Computed values

When AuCsO (I4/mmm, #139) is calculated with HSE06, the calculated bandgap energy is 2.5 eV. We ran r²SCAN+rVV10 on Ag2TlKSe2 (P21/m, #11) and found that its magnetic moment is 0.0 μ_B/atom. We ran r²SCAN+rVV10 on Pt3Tl2S4 (Immm, #71) and found that its bulk modulus K is 84 GPa. When MoScCaO4 (Imma, #74) is calculated with HSE06, the magnetic moment is 0.0 μ_B/atom. We ran r²SCAN on TiRhAs (F-43m) and found that its average volume per atom is 17 Å³ per atom. Experimentally, TiRhAs (Pnma) has a volume of 14.88 Å³/atom (diffraction). When AlGaLa2O6 (R-3, #148) is calculated with HSE06, the calculated Eg (direct) is 5.96 eV and the ρ is 6.92 g/cm³. When BaGe3 (P63/mmc, #194) is calculated with r²SCAN, the ρ is 5.66 g/cm³, the ΔE vs. competing phases is 83 meV/atom, the atomization energy per atom is 3.81 eV/atom and the total density of states (TDOS) at EF is 0.34 per eV per atom. When Th3O2Te3Cl2 (P21/m, #11) is calculated with r²SCAN+rVV10, the ΔHf is -2.5 eV/atom. We ran r²SCAN on sodium orthovanadate (P-43m, #215) and found that its ρ is 2.61 g/cm³, its ΔE vs. competing phases is 42 meV/atom and its atomization energy per atom is 4.71 eV/atom. Experimentally, Na3VO4 (cubic) has a density of 2.722 g/cm³. We ran r²SCAN on Mg3Au (P213) and found that its ρ is 6.00 g/cm³, its ΔE vs. competing phases is 96 meV/atom, its atomization energy per atom is 2.48 eV/atom and its total density of states (TDOS) at EF is 0.25 per eV per atom. We ran r²SCAN+rVV10 on potassium pentafluoroaluminate (P4/mmm, #123) and found that its average volume per atom is 16 Å³ per atom. Experiment gives it a volume of 16.45 Å³/atom (diffraction). When Ca4NH5 (Immm, #71) is calculated with r²SCAN, the magnetic moment is 0.0 μ_B/atom.